First-principles data

Formula  Space group  System  experiment  Functional  Remark  Result
In2TeSe  R3m  -  -  LDA  -  E_f -0.39 eV per atom
Mg2GeSiO6  R3, no. 146  -  -  WC  -  hole conductivity effective mass (directional harmonic mean) 2.264 m_0
montroydite (HgO)  Pnma  neutral Hg interstitial, 32-atom cell  undoped HgO (Pnma): band gap 2.19 eV (powder, photoconductivity)  HSE  -  theoretical largest E_g near the Fermi energy 1.145 eV; theoretical energy gap between occupied and unoccupied states 1.105 eV
Ge2SSe  Pmc21  sheet, 3 layers  Ge2SSe (alloy, Pnma): ionisation energy 5.6 eV (XPS)  r²SCAN  doubtful  ionization potential 4.72 eV
CrRuCuIn  P4mm, no. 99  (110) facet, 9.1 Å thick film  -  GGA-PBEsol  not the ground state; doubtful  net magnetization 0.10 Bohr magnetons per atom
cesium dichloroiodide  R-3m, no. 166  (11-20) facet, 12.0 Å thick film  -  MACE-MPA-0 (machine-learned potential)  -  surface formation energy 0.06 J/m^2
TaNbC2  R-3m  (11-20) surface, 9.4 Å film  -  GGA-PBEsol  -  mean distance to the closest neighbouring atom 2.154 Å; geometric slab thickness excluding atomic radii 7.877 Å; closest atom–atom distance 2.071 Å
InBP2  R3m, no. 160  (11-20) facet, 7.4 Å thick film  -  rev-vdW-DF2  -  ionization potential 5.19 eV
cristobalite-type BPO4  I-4  Si substituting for B, 1 in 5  -  vdW-DF-cx  doubtful: it includes the strain energy of another functional's geometry  substitution energy E_sub 3.66 eV
Ta2WMoP4  Amm2, no. 38  O at the P position (next to 1 Mo, 4 Ta and 1 W), 1-in-12 replacement  -  GGA-PBEsol  -  mean density of states in a window of roughly ±0.4 eV centred on E_F 0.390 states/eV per atom
defect chalcopyrite zinc gallium telluride  I-4, no. 82  neutral vacancy on the Ga sublattice (site 2 of 2), 35-site supercell  -  GGA-PBE  -  theoretical energy gap between occupied and unoccupied states 0.196 eV
LiNS3  R-3c  -  -  LDA  -  E_f -0.19 eV per atom
δ′-dititanium nitride  I41/amd, no. 141  (001) facet, 11.1 Å thick film  -  GGA-PBE  -  mean density of states in a window of roughly ±0.2 eV centred on E_F 0.623 states/eV per atom
VPtNi  Imm2, no. 44  -  -  GGA-PBE  -  atomic volume 13.2 Å3/atom
MgCdS2  P3m1, no. 156  (11-20) facet, 6.1 Å thick film  -  HSE06@PBE  -  theoretical VBM–CBM gap 3.52 eV
Ga4P3N  P-43m, no. 215  neutral Ga antisite on the P site, 32-site supercell  -  GGA-PBE  -  mean density of states in a window of roughly ±0.4 eV centred on E_F 0.097 states/eV per atom
wurtzite silicon carbide  -  (11-20) facet, 6.2-Å-thick slab passivated with hydrogen  -  PBE0@PBE  -  E_vac − E_CBM 1.18 eV
SrPb2Ti3O9  P4mm  -  -  GGA-PBE  -  static relative permittivity 47.4
InAs  -  (110) film, about 9 Å thick, with N for the outermost As  -  HSE06@PBE  -  E_vac − E_CBM 5.18 eV
In2GaAlSb2As2  Pmm2, no. 25  -  -  GGA-PBE  -  atomic volume 30.0 Å3/atom
CuPt-ordered AlGaAs2  -  neutral As antisite on the Al site, vs. pure elements, 28 atoms/cell  -  GGA-PBEsol  doubtful: it includes the strain energy of another functional's geometry  formation enthalpy 2.15 eV
W2MoSi6  C222, no. 21  neutral Si antisite on the W site, vs. pure elements, 36 atoms/cell  -  GGA-PBE  doubtful: it includes the strain energy of another functional's geometry  formation enthalpy 4.33 eV
Al4As2SbP  R3m, no. 160  -  -  LDA  -  a-axis length 4.038 Å; c lattice constant 39.68 Å
Ru2NiCu  R-3m  (11-20) surface, 7.8 Å film  -  GGA-PBEsol  -  mean distance to the closest neighbouring atom 2.474 Å; geometric slab thickness excluding atomic radii 6.333 Å; closest atom–atom distance 2.427 Å